[r2SCAN meta-GGA] As2CaCu2O8Sr2 in I4/mmm (remark: doubtful: it includes the strain energy of another functional's geometry): energy of formation = -1.66 eV per atom
[SCAN] AlBaHSi in P3m1, -2.4% biaxial strain in the (0001) plane: energy relative to the unstrained cell = 12.20 meV/atom, mean in-plane stress, positive in tension = -3.928 GPa
[DFT-LDA] tantalum diselenide (TaSe2), two-dimensional (2D) nanosheet: work function = 5.65 eV
[LAK] cubic perovskite lanthanum aluminate, -0.5% biaxial strain in the (001) plane (remark: doubtful): hole mass (harmonic mean over directions) = 0.937 m_e
[r2SCAN meta-GGA] half-Heusler titanium cobalt antimonide: lattice constant a = 5.853 Å, density = 7.572 g/cm³, mean distance to the nearest neighbour = 2.534 Å, shortest distance from Sb to its first shell of neighbours = 2.534 Å, longest distance from Sb to its first shell of neighbours = 2.534 Å [experimental value: a = 5.882 Å (half-Heusler, MgAgAs type, ceramic, 300 K, X-ray powder diffraction with Ge standard)]
[HSE06@PBE] Al2O6SrZr in Imm2, +0.8% biaxial strain in the (001) plane: theoretical smallest direct gap = 5.484 eV
[DFT (PBEsol)] CdMnSe2 in P-3m1 (remark: not the ground state): volume = 20.8 Å³ per atom
[SevenNet-l3i5+D3(BJ) (machine-learned potential)] ScAlN2 in P3m1: volume = 12.3 Å³ per atom